DFT results

r2SCAN+rVV10 predicts that CdMnP (space group P4/nmm) has a magnetic moment per atom of 1.3 μB/atom.
vdW-DF-cx gives VFe4Pd (space group F-43m) (remark: doubtful) a magnetic moment per atom of 1.1 μB/atom.
BLYP gives La2Co4Bi3As (space group Amm2) a magnetic moment per atom of 0.4 μB/atom.
WC predicts that TiAlO3 (space group R-3) has a magnetic moment per atom of 0.2 μB/atom.
As measured, unstrained Fe0.2Ni0.8 (alloy, Fm-3m) has a saturation moment per atom of 1.06 μB (magnetization below 5 K). DFT-PBEsol gives FeNi4 (space group Immm) (+3% biaxial strain parallel to (100)) a magnetic moment per atom of 1.0 μB/atom.
When TiCo2Ga (Fm-3m) is measured, the saturation moment per atom is 0.1875 μB. DFT-PBEsol gives TiCo2Ga (space group Fm-3m) a magnetic moment per atom of 0.2 μB/atom.
PBEsol+SOC gives FeCo2In2Ga2 (space group Fmmm) (remark: doubtful: the run may have ended in a false, metastable or unconverged electronic or spin state) a magnetic moment per atom of 0.1 μB/atom.
As measured, unstrained FeNi3 (Cu3Au type, Pm-3m) has a saturation moment per atom of 1.2 μB (0 K, ordered state). rVV10 gives FeNi3 (space group P4/mmm) (in the FePt3 lattice) a magnetic moment per atom of 0.2 μB/atom.
DFT-PBEsol gives TiIrCoAl (space group F-43m) (at 4 GPa) a magnetic moment per atom of 0.2 μB/atom.
r2SCAN+D3(BJ) predicts that ZrVI6 (space group P-31m) (remark: not the ground state) has a magnetic moment per atom of 0.4 μB/atom.
In the lab, HfCo2Sn (Fm-3m) shows a saturation moment per atom of 0.5025 μB (polycrystal, SQUID magnetometry). DFT-PBEsol predicts that L21 HfCo2Sn has a magnetic moment per atom of 0.5 μB/atom.
DFT-HSE06 gives Cu2YBiO6 (space group R3) (remark: doubtful) a magnetic moment per atom of 0.0 μB/atom.
PBEsol+SOC predicts that VCl2 (space group C2/m) has a magnetic moment per atom of 0.0 μB/atom.
DFT-PBEsol gives LuScTi4Co6 (space group I4/mmm) (pressurized to 7.5 GPa) a magnetic moment per atom of 0.0 μB/atom.
PBEsol+U predicts that LuNiF6 (space group R-3) (in the LuRhF6 lattice) has a magnetic moment per atom of 0.4 μB/atom.
DFT-PBEsol predicts that TaCrCoPt (space group P2/m) (remark: doubtful) has a magnetic moment per atom of 0.1 μB/atom.
DFT-HSE06 predicts that MnCdZnO3 (space group P-3m1) (on the lattice of MgCdZnO3) has a magnetic moment per atom of 0.8 μB/atom.
Experiment gives Mn4N (Pm-3m) a saturation moment per atom of 0.228 μB (fcc). rev-vdW-DF2 predicts that ε-Mn4N has a magnetic moment per atom of 2.3 μB/atom.
DFT-r2SCAN gives KTbS2 (space group R-3m) a magnetic moment per atom of 1.5 μB/atom.
DFT-PBEsol gives Ti3ReAu2 (space group P4/mmm) a magnetic moment per atom of 0.1 μB/atom.
DFT-PBEsol gives VRh (space group Pm-3m) a magnetic moment per atom of 0.8 μB/atom.
DFT (LDA) predicts that CoPdAg2In (space group P3m1) has a magnetic moment per atom of 0.4 μB/atom.
DFT-HSE06 gives full-Heusler MnNi2Al a magnetic moment per atom of 1.5 μB/atom.
MS-PBEl gives CeCuAl3 (space group Fmm2) a magnetic moment per atom of 0.2 μB/atom.
r2SCAN+SOC predicts that VCu2Al (space group Fm-3m) has a magnetic moment per atom of 0.4 μB/atom.
DFT-r2SCAN gives LaCoAgSi2 (space group F222) a magnetic moment per atom of 0.3 μB/atom.
DFT-PBEsol gives CoNiAgIr (space group Pmm2) (-1% uniaxial strain parallel to [010]) a magnetic moment per atom of 0.6 μB/atom.
r2SCAN+rVV10 predicts that FeCu5Pt2 (space group I4/mmm) (remark: not the ground state) has a magnetic moment per atom of 0.5 μB/atom.
DFT-PBEsol gives Ti3CrN4 (space group Pm-3m) a magnetic moment per atom of 0.3 μB/atom.
DFT (LDA) predicts that VRuIrGa (space group F-43m) (pressurized to 4.5 GPa) has a magnetic moment per atom of 0.2 μB/atom.
In experiments on Fe4N (Pm-3m), the saturation moment per atom is 1.772 μB (powder, magnetization). MS-B86bl predicts that roaldite (Fe4N) has a magnetic moment per atom of 2.1 μB/atom.
DFT-HSE06 gives RbNiBiF6 (space group P3) a magnetic moment per atom of 0.2 μB/atom.